First-principles data

Within r²SCAN, Ni3B [Pnma] is found to have an E_coh of 5.28 eV/atom.

Within RPBE, fluorite ThO2 is found to have an isotropic shear modulus of 81.7 GPa, an isotropic Young's modulus of 212 GPa, an isotropic Poisson ratio ν of 0.300, a C11 of 339 GPa, a C12 of 96.1 GPa and a C13 of 96.1 GPa. As measured, it has a shear modulus of 96.9 GPa (fluorite, 298 K, extrapolated to zero porosity), a Young's modulus of 241 GPa (fluorite, listed only as modulus), a Poisson's ratio of 0.28 (cubic), a C11 of 367 GPa (fluorite, single crystal) and a C12 of 106 GPa (cubic, single crystal, 298 K).

Be [P63/mmc] was studied in AM05 (remark: the same as without the splitting, since it has no polar mode), where its maximum phonon frequency at Γ with the non-analytical term correction equals 711 cm⁻¹.

ferroelectric TaLiO3 was studied in rVV10, where its longitudinal wave velocity vl equals 5.85 km s⁻¹, its shear-wave speed equals 3.48 km s⁻¹ and its Debye temp. equals 517 K. When it is measured, the longitudinal speed of sound is 6.16 km/s, the transverse speed of sound is 3.6 km/s and the Debye temperature is 452 K (single crystal, diffraction).

Within GGA-PBE, AlNb2C MAX phase is found to have a volume of 15 Å³/atom.

Within HSEsol, orthorhombic CaZrO3 [Pnma] is found to have a volume of 13 Å³/atom. Experimentally, CaZrO3 (Pnma) has a volume of 12.87 Å³/atom (diffraction).

PbPd3 [Pm-3m] was studied in HSE06+D3, where its lattice parameter a equals 3.990 Å. As measured, it has a = 4.035 Å (L1_2).

Sn2Na3ClF6 [R-3c] was studied in optB86b-vdW, where its formation energy per atom equals -2.5 eV/atom.